Computed values

compound & space group & case & functional & remark & result & measured \\
\hline
SrZn2Sb2 & P-3m1 & - & PW91 & - & average DOS within approximately ±0.2 eV of the Fermi level 0.038 states/eV per atom & - \\
chalcopyrite CGSe & I-42d, no. 122 & (001) plane strained biaxially by +1.6% & DFT (PBEsol) & without LO-TO splitting & highest phonon wavenumber at q = 0 (without LO–TO splitting) 237 cm^-1 & unstrained CuGaSe2 (chalcopyrite, I-42d): highest zone-centre phonon 273 cm⁻¹ (single crystal, E mode, Raman) \\
ordered CuGa0.5Al0.5S2 & I-4, no. 82 & - & DFT-LDA & doubtful: it includes the strain energy of another functional's geometry & E_form -0.80 eV atom⁻¹ & - \\
AgInSn2 & C2/m & - & r2SCAN meta-GGA & - & volume per atom 24.8 A^3/atom & - \\
Cd2ZnTe3 & P-3m1, no. 164 & using the Pb2ZnTe3 cell parameters & vdW-DF-cx & - & average DOS within approximately ±0.2 eV of the Fermi level 0.487 states/eV per atom & - \\
Ga2Al4As3Sb3 & Cm & - & DFT (PBEsol) & - & volume per atom 25.8 A^3/atom & - \\
silicon(IV) oxide & I41/amd, no. 141 & - & DFT (PBE) & without LO-TO splitting & highest phonon wavenumber at q = 0 (without LO–TO splitting) 900 cm^-1 & SiO2 (rutile (stishovite), P42/mnm): highest zone-centre phonon 967 cm⁻¹ (Raman scattering) \\
alpha-trisilicon tetranitride & - & (0001) plane strained biaxially by +0.5% & GFN1-xTB (tight binding) & - & effective mass of electrons 0.83 m_0 & Si3N4 (amorphous): electron mass 0.5 m_e (film, approximate value) \\
CuZnSn2O6 & R3 & at 8 GPa & DFT (PBEsol) & - & total magnetic moment per atom 0.10 μ_B/atom & - \\
ordered GeS0.75Se1.25 & C2, no. 5 & (001) plane strained biaxially by +1% & DFT (PBE) & - & harmonic average of the effective mass of holes over crystal directions 1.710 m_0; strain-induced change in total energy 0.707 meV atom⁻¹; mean biaxial stress (tension positive) 0.418 GPa & - \\
LaBiAl2O6 & R32, no. 155 & - & SevenNet-l3i5 (machine-learned potential) & - & E_form -2.68 eV atom⁻¹ & - \\
defect chalcopyrite mercury selenogallate & - & (001) plane strained biaxially by -2% & TPSS & - & calculated direct band gap 1.130 eV & unstrained HgGa2Se4 (thiogallate, I-4): smallest direct gap 1.95 eV (300 K, optical) \\
Al4HfZrC5 & R3m & +1.2% biaxial strain in the (0001) plane & rSCAN & - & average DOS within approximately ±0.4 eV of the Fermi level 0.140 states/eV per atom & - \\
La2MoN2O2 & P-6m2, no. 187 & - & DFT (PBEsol) & doubtful & spin polarisation near the Fermi level -25.54 % & - \\
Hf3Mo2N5 & Immm, no. 71 & - & MS2 & - & average DOS within approximately ±0.2 eV of the Fermi level 0.429 states/eV per atom & - \\
WC-type molybdenum mononitride & - & - & r2SCAN meta-GGA & - & average DOS within approximately ±0.2 eV of the Fermi level 0.526 states/eV per atom; mean Fermi speed 6.546 10⁵ m/s & - \\
ordered HfSn0.5Si0.5O4 & I-4m2, no. 119 & (110) plane strained biaxially by -1.5% & LAK & - & effective mass of electrons 0.58 m_0 & - \\
ordered Mg0.5Cd0.5S0.5Te0.5 & P3m1, no. 156 & (0001) plane strained biaxially by +3% & DFT (PBE) & - & strain-induced change in total energy 10.58 meV atom⁻¹; mean biaxial stress (tension positive) 1.921 GPa & - \\
arsenious sulfide & - & ultrathin sheet & HSE06@PBE & - & E_vac − E_VBM 6.26 eV & - \\
SnTiC2 & R-3m, no. 166 & - & SevenNet-l3i5 (machine-learned potential) & - & stiffness matrix element C44 102.8 GPa; Hill-averaged Poisson ratio 0.271; polycrystalline longitudinal sound velocity 7.590 km/s; speed of sound (shear waves, polycrystal) 4.252 km/s; Debye temperature from elastic wave velocities 620.0 K & - \\
YLuAl2O6 & I-42m, no. 121 & - & HSEsol & - & calculated band gap Eg 5.37 eV & - \\
ytterbium & P63/mmc, no. 194 & - & r2SCAN+D3(BJ) & - & volume per atom 38.7 A^3/atom & Yb (Fm-3m): volume 41.28 Å³/atom (diffraction) \\
BP & Fmm2 & - & r2SCAN+rVV10 & - & calculated band gap Eg 0.24 eV & BP (phase not stated): band gap 2.1 eV (indirect, approximate) \\
Hf2ZrSnO8 & Pmm2, no. 25 & - & DFT (PBEsol) & - & effective mass of electrons 0.44 m_0 & - \\
osmium diselenide & Pnnm, no. 58 & - & SevenNet-l3i5+D3(BJ) (machine-learned potential) & - & volume per atom 18.3 A^3/atom & OsSe2 (Pa-3): volume 17.52 Å³/atom (diffraction) \\
potassium metatantalate & Cmcm, no. 63 & - & r2SCAN meta-GGA & - & E_form -2.68 eV atom⁻¹ & KTaO3 (perovskite, Pm-3m): formation enthalpy -1408 kJ/mol (powder, calorimetry) \\
ordered AlSe0.5S0.5 & Pmn21, no. 31 & +0.5% uniaxial strain parallel to [001] & DFT (PBE) & - & static dielectric constant 9.2 & - \\
LiNbO3-type nickel titanium trioxide & - & (0001) plane strained biaxially by +2% & DFT (PBE) & - & calculated band gap Eg 1.19 eV & - \\
2H-carborundum & - & -1.5% axial strain along [0001] at fixed cross-section & PET-OMAD-S (machine-learned potential) & without LO-TO splitting & highest phonon wavenumber at q = 0 (without LO–TO splitting) 856 cm^-1 & unstrained SiC (3-layer polytype, F-43m): highest zone-centre phonon 795 cm⁻¹ (Raman) \\
ordered Sn0.5Ge0.5Te2 & P-3m1, no. 164 & - & rVV10 & - & calculated band gap Eg 0.00 eV & - \\
RuFe2Pd & P4/mmm, no. 123 & - & DFT (PBEsol) & not the ground state & average DOS within approximately ±0.2 eV of the Fermi level 1.540 states/eV per atom; spin polarisation near the Fermi level -28.64 %; largest atomic spin magnetic moment 2.992 Bohr magnetons & - \\
GaAlNP & Cm & -3% biaxial strain in the (010) plane & DFT (PBEsol) & - & harmonic average of the effective mass of holes over crystal directions 0.293 m_0; strain-induced change in total energy 18.54 meV atom⁻¹; mean biaxial stress (tension positive) -6.423 GPa & - \\